First-principles data

Cu2AgAu2Pd2 [C2/m, no. 12]; PET-OMat-S (machine-learned potential); bulk modulus B0: 137 GPa
ZnBe3S3Se [R3m, no. 160], P_{Se} center, 1/4 substitution; HSE06; calculated max. energy gap near EF: 1.773 eV; calculated energy separation between the highest filled and lowest empty states: 0.000 eV
HgTi, film, in (101) orientation,, thickness ~14 Å, Pd replacing the outermost Hg atoms; PBEsol+DMFT; highest long-lived on-site d-electron moment in the paramagnetic (PM) phase: 0.839 Bohr magnetons; largest equal-time local magnetic moment of any d shell: 1.861 Bohr magnetons; mass enhancement m*/m: 1.625
TaN [P63/mmc]; optB88-vdW; density of states N(E) averaged over approximately EF ± 0.4 eV: 0.173 states/eV per atom
SnTi2 [P6_3/mmc, no. 194]; r2SCAN+SOC (remark: doubtful: the cells may be in different spin or electronic states, so their differences needn't come from the stated change); density of states N(E) averaged over approximately EF ± 0.4 eV: 0.745 states/eV per atom
UCa3O6 [R-3, no. 148], Cu_{Ca} center, 1/12 substitution; PBEsol; lattice parameter a: 9.570 Å; lattice parameter c: 11.31 Å; change in average atomic volume: -0.741 %
2Ha-TaSe2, I_{Se} center, 1/16 substitution; r2SCAN+D3(BJ) (remark: doubtful: the cells may differ in a second way, such as a distortion that only some of them made, so their differences needn't come from the stated change); density of states N(E) averaged over approximately EF ± 0.4 eV: 0.486 states/eV per atom
TiWN2 [P3m1], (11-20) surface, 4.6 Å film; r2SCAN+D3(BJ); calculated electronic band gap: 0.0 eV
Ti4HfC2N3 [C2/m, no. 12]; HSE06 (remark: doubtful: it includes the strain energy of another functional's geometry); ΔEf: -1.5 eV per atom
B-Ta2O5; HSE06; calculated direct band gap: 4.853 eV; vs measured: Ta2O5 (Amm2): band gap = 4.0 eV (powder, diffuse reflectance)
Sc2InTlO4 [Cm, no. 8]; sX-LDA; calculated electronic band gap: 2.1 eV
ordered Cs0.5Rb0.5CdP [P-3m1, no. 164]; GW (G0W0@r2SCAN); calculated max. energy gap near EF: 0.960 eV; calculated energy separation between the highest filled and lowest empty states: 0.960 eV
In3Pt2 [P-3m1, no. 164], As_{Pt} center, 1/12 substitution; optB88-vdW; density of states N(E) averaged over approximately EF ± 0.4 eV: 0.291 states/eV per atom
ordered PbS0.75Se0.25 [P2_1/m, no. 11], (0 1 0) face, 10.5-Å-thick slab; HISS+SOC; ionization potential (IP): 5.1 eV
ordered Mg0.5Zn0.5Pd [I4/mmm, no. 139], neutral V_{Zn} center, 32-atom supercell; MS0; density of states N(E) averaged over approximately EF ± 0.4 eV: 0.241 states/eV per atom
ZnPd14Nb [P4/mmm, no. 123], In_{Pd} center (site 1 of 5), 1/28 substitution; MACE-MPA-0 (machine-learned potential); energy of substitution: -1.9 eV
Th3P4-type Np3As4 [I-43d]; PBEsol; lattice parameter a: 8.354 Å; vs measured: a = 8.516 Å (Th3P4 type)
AgZn2GaSe4 [I-42m], Cl substituting for Se, 1 in 16; MS0 (remark: doubtful: it includes the strain energy of another functional's geometry); energy of substitution: 1.0 eV
Al2WV3C2 [P3m1, no. 156], (11-20) face, 4.4-Å-thick slab; r2SCAN; calculated electronic band gap: 0.0 eV
TiPd3La2Ge4 [C222, no. 21], Cd_{Pd} center (5-fold site), 1/9 substitution; r2SCAN+SOC; density of states N(E) averaged over approximately EF ± 0.4 eV: 0.426 states/eV per atom
ZrGeO4 [I4_1/amd, no. 141], P_{O} center, 1/24 substitution; HSE06; lattice parameter a: 6.782 Å; lattice parameter c: 6.338 Å; average distance from the dopant site to its nearest neighbor: 2.129 Å; change in average atomic volume: 3.727 %
ordered Ba0.5Ca0.5CuSi [P-3m1, no. 164], Bi_{Si} center, 1/8 substitution; MACE-MPA-0 (machine-learned potential); energy of substitution: -0.3 eV
Hf2NbPd9 [P4/mmm]; PBEsol+DMFT; highest long-lived on-site d-electron moment in the paramagnetic (PM) phase: 0.695 Bohr magnetons; largest equal-time local magnetic moment of any d shell: 1.860 Bohr magnetons
Ir3Co [Imm2]; BEEF-vdW; net magnetic moment μ: 0.7 μB per atom
RuTi3 [Immm, no. 71]; HSE06; calculated electronic band gap: 0.0 eV
ordered Mg0.75Zn0.25O [Imm2, no. 44]; HISS; calculated electronic band gap: 5.2 eV
rutile MgF2; HSE06; bulk modulus B0: 101 GPa; vs measured: bulk modulus = 100.93 GPa (rutile, polycrystal, 298 K, adiabatic, ultrasonic pulse)
NiFe3Mn [I4mm, no. 107], (1 1 0) face, 3.9-Å-thick slab; HSE06; calculated electronic band gap: 0.0 eV
FeScSi [I4/mmm, no. 139]; r2SCAN (remark: without LO-TO splitting); highest phonon wavenumber at q = 0 (without LO–TO splitting): 407 cm^-1
BiMgO3 [R-3, no. 148]; PBEsol; ΘD (elastic): 430.5 K
L21 AlNi2V, (1 1 0) face, 8.1-Å-thick slab; LDA; density of states N(E) averaged over approximately EF ± 0.2 eV: 1.055 states/eV per atom
MgHg2ZnS4 [R3m], (11-20) surface, 4.0 Å film; HSE06; E_vac − E_CBM: 3.3 eV